Computed values

compound  symmetry  system  method  remark  result  expt.
ZrSe₂  P6₃mc, No. 186  free-standing 2D crystal, 1-layer-thick film  r2SCAN+D3(BJ)  -  valence band maximum below the vacuum level 5.98 eV  ZrSe2 (P-3m1): ionisation energy 6.12 eV (single crystal, (001) face, photoemission)
IrRb₄O₄  C2/m, No. 12  (010) surface plane, 12.9 Å thick layer  r²SCAN  doubtful: two programs disagree under PBEsol  magnetization M 0.33 μB/atom  -
LaMn2GeSi  I4mm  -  GGA-PBEsol  -  magnetization M 0.70 μB/atom  -
MgLa3Al2  P-3m1  neutral La vacancy (next to 4 Al and 4 Mg), 48-atom cell  r2SCAN+D3(BJ)  -  density of states within about 0.4 eV of the Fermi energy 0.725 states/eV per atom  -
V₅Ba₅O₁₄  P3̄m1, No. 164  point defect Rh_V (site 1 of 3), on 1 of 5 sublattice sites  HSE  -  total magnetization of the cell 5 Bohr magnetons; maximum local spin moment 1.815 Bohr magnetons  -
GaRbP  C2/m, No. 12  (010) surface plane, 7.9 Å thick layer  rMS-RPBEl  -  conduction band minimum below the vacuum level 1.30 eV  -
Fe₂RbTe₃  C222₁, No. 20  point defect Co_Fe, on 1 of 8 sublattice sites  GGA-PBEsol  doubtful: it relaxed to a cell whose proportions differ from the given one's by over 8%  density of states within about 0.4 eV of the Fermi energy 0.757 states/eV per atom; spin polarisation of the electronic states near the Fermi level 5.89 %; total magnetization of the cell 1.791 Bohr magnetons; maximum local spin moment 2.299 Bohr magnetons  -
TiRbSe₂  C2/c, No. 15  -  GGA-PBEsol  doubtful: the gap is so narrow that the bands may be inverted  mh* (harmonic average over directions) 2.889 mₑ  -
Al₃BP₃Sb  Amm2, No. 38  point defect Se_Sb, on 1 of 4 sublattice sites  DFT-LDA  -  calculated width of the largest electronic gap close to EF 0.561 eV; calculated HOMO-LUMO gap 0.000 eV  -
Al₄GaAs₄Sb  I4̄m2, No. 119  (100) surface plane, 8.2 Å thick layer  SCAN+rVV10  doubtful: it includes the strain energy of another functional's geometry  surface energy σ 0.86 J/m²  -
Pd2Co8Ni  C2/m  -  r²SCAN  -  length of lattice vector a 12.91 Å; b-axis length 3.639 Å; cell parameter along the c axis 5.623 Å; mass per unit volume 9.659 g/cm3; average nearest-neighbour interatomic distance 2.437 Å; conventional unit-cell parameter β 104.8 deg  -
PdBaP  I4₁md, No. 109  (100) surface plane, 6.6 Å thick layer  GGA-PBEsol  -  density of states within about 0.2 eV of the Fermi energy 0.867 states/eV per atom  -
GaIn₆PAs₆  R3m, No. 160  neutral point defect Ga_As (site 1 of 6), 42-atom supercell  GGA-PBEsol  doubtful  total magnetization of the cell 0.233 Bohr magnetons; maximum local spin moment 0.039 Bohr magnetons  -
V2CS  R-3m  neutral S vacancy, 28-atom cell, from the pure elements  r²SCAN  -  E_form 2.21 eV  -
γ-Ni₂SiO₄  -  point defect Cr_Si, on 1 of 4 sublattice sites  r²SCAN  doubtful  maximum local spin moment 1.828 Bohr magnetons  -
CdPb₄S₅  I4/m, No. 87  (001) surface plane, 8.8 Å thick layer  r²SCAN  -  surface energy σ 0.27 J/m²  -